Within r²SCAN, trigonal MgSi$_5$C$_5$ (P3m1) is found to have a bulk modulus K of 195 GPa.
Within r²SCAN, tetragonal ZnMnSe$_2$ (I$\bar{4}$2d) is found to have a bulk modulus K of 58 GPa. Experimentally, Zn0.5Mn0.5Se (alloy) has a bulk modulus of 55 GPa (ultrasonic).
Co2Al9 (P21/c) was studied in r²SCAN, where its bulk modulus K equals 116 GPa.
Ag2Cd2GaAsSe6 (Cm) was studied in r²SCAN, where its bulk modulus K equals 34 GPa.
Within r²SCAN, rhombohedral Y$_6$ZrN$_7$ (R$\bar{3}$) is found to have a bulk modulus K of 182 GPa.
Within r²SCAN, triclinic Rb$_2$Si$_4$O$_9$ (P$\bar{1}$) is found to have a bulk modulus K of 19 GPa.
Within r²SCAN, CaZnSiH (P4/nmm) is found to have a bulk modulus K of 50 GPa.
Within r2SCAN+U, tetragonal CoFe$_3$Rh$_8$O$_{16}$ (P$\bar{4}$m2) is found to have a bulk modulus K of 197 GPa.
Within r²SCAN, KBaPb2Hf2TiTaS12 (P-1) is found to have a bulk modulus K of 39 GPa.
W2Tc3Al (P4/mmm) was studied in r²SCAN, where its bulk modulus K equals 274 GPa.
PaTa2B3O12 (C2/c) was studied in r²SCAN, where its bulk modulus K equals 267 GPa.
Within r2SCAN+D4, mitrofanovite Pt$_3$Te$_4$ is found to have a bulk modulus K of 63 GPa.
Within r²SCAN, hexagonal FeC$_2$ (P$\bar{6}$m2) is found to have a bulk modulus K of 327 GPa.
Within r²SCAN, Ti3V2Sn3 (P63/mcm) is found to have a bulk modulus K of 115 GPa.
cubic Fe$_2$CoNi (Fm$\bar{3}$m) was studied in r²SCAN, where its bulk modulus K equals 188 GPa.
DyNi4In (F-43m) was studied in r²SCAN, where its bulk modulus K equals 150 GPa.
cubic KBa$_3$VAs$_4$ (P$\bar{4}$3n) was studied in r²SCAN, where its bulk modulus K equals 36 GPa.
Within r2SCAN+rVV10, NaCl-type NaH is found to have a bulk modulus K of 25 GPa. In experiments on NaH (Fm-3m), the bulk modulus is 19.4 GPa (powder, high-pressure X-ray diffraction).
Within r²SCAN, rhombohedral Ba$_3$Lu$_2$Y$_2$O$_9$ (R3) is found to have a bulk modulus K of 116 GPa.
Within r²SCAN, γ-Be$_2$(BO$_3$)F is found to have a bulk modulus K of 132 GPa.
zincblende GeSi (F$\bar{4}$3m) was studied in r2SCAN+rVV10, where its bulk modulus K equals 86 GPa.
Within r²SCAN, PbNd3Sn3TaO14 (P3_121, no. 152) is found to have a bulk modulus K of 170 GPa.
Within r2SCAN+rVV10, monoclinic Zn$_6$Ga$_2$Sb$_4$Te$_5$ (P2$_1$) is found to have a bulk modulus K of 50 GPa.
Within r2SCAN+rVV10, hexagonal Ni$_3$GaTe$_2$ (P6$_3$/mmc) is found to have a bulk modulus K of 122 GPa.